{"formula": "cesium lanthanum oxide CsLa3O5", "sg": "Pnma", "xc": "HSE", "computed direct band gap [eV]": 5.02}
{"formula": "Cs4TlI5", "sg": "I4", "xc": "HSE", "computed direct band gap [eV]": 4.31, "computed band gap with SOC [eV]": 3.84}
{"formula": "β-BiFeO3", "sg": "Pnma", "xc": "HSE", "computed direct band gap [eV]": 3.01}
{"formula": "MgGeI2Br2", "sg": "R-3m", "xc": "HSE06+D3", "computed direct band gap [eV]": 2.83, "computed band gap with SOC [eV]": 2.43, "D_calc [g/cm^3]": 4.63, "decomposition energy ΔEd (compound minus competing phases) [meV per atom]": 121}
{"formula": "ordered In0.5GaAl0.5O3", "sg": "C2/c", "xc": "HSE", "computed direct band gap [eV]": 3.93, "computed band gap with SOC [eV]": 3.89}
{"formula": "silver cadmium aluminum telluride AgCdAlTe3", "sg": "C222_1", "xc": "HSE", "computed direct band gap [eV]": 1.81, "computed band gap with SOC [eV]": 1.58}
{"formula": "Sc2TeSe2", "sg": "Immm", "xc": "HSE", "computed direct band gap [eV]": 2.07, "computed band gap with SOC [eV]": 1.20}
{"formula": "Tl2Se5", "sg": "C2/m", "xc": "HSE", "computed direct band gap [eV]": 0.84, "computed band gap with SOC [eV]": 0.71}
{"formula": "Gadox (Gd2O2S)", "lab value": "optical gap = 4.6 eV (roughly, at an unstated temperature)", "xc": "HSE", "computed direct band gap [eV]": 4.32, "computed band gap with SOC [eV]": 4.04}
{"formula": "HgAs2O6", "sg": "P-31m", "xc": "HSE", "computed direct band gap [eV]": 3.44}
{"formula": "rubidium copper zirconium telluride RbCuZrTe3", "sg": "Cmcm", "xc": "HSE", "computed direct band gap [eV]": 0.19, "computed band gap with SOC [eV]": 0.00}
{"formula": "strontium bismuth selenide Sr3Bi2Se6", "sg": "R-3m", "xc": "HSE06+D3", "computed direct band gap [eV]": 1.15, "computed band gap with SOC [eV]": 0.45, "D_calc [g/cm^3]": 6.15, "decomposition energy ΔEd (compound minus competing phases) [meV per atom]": 37}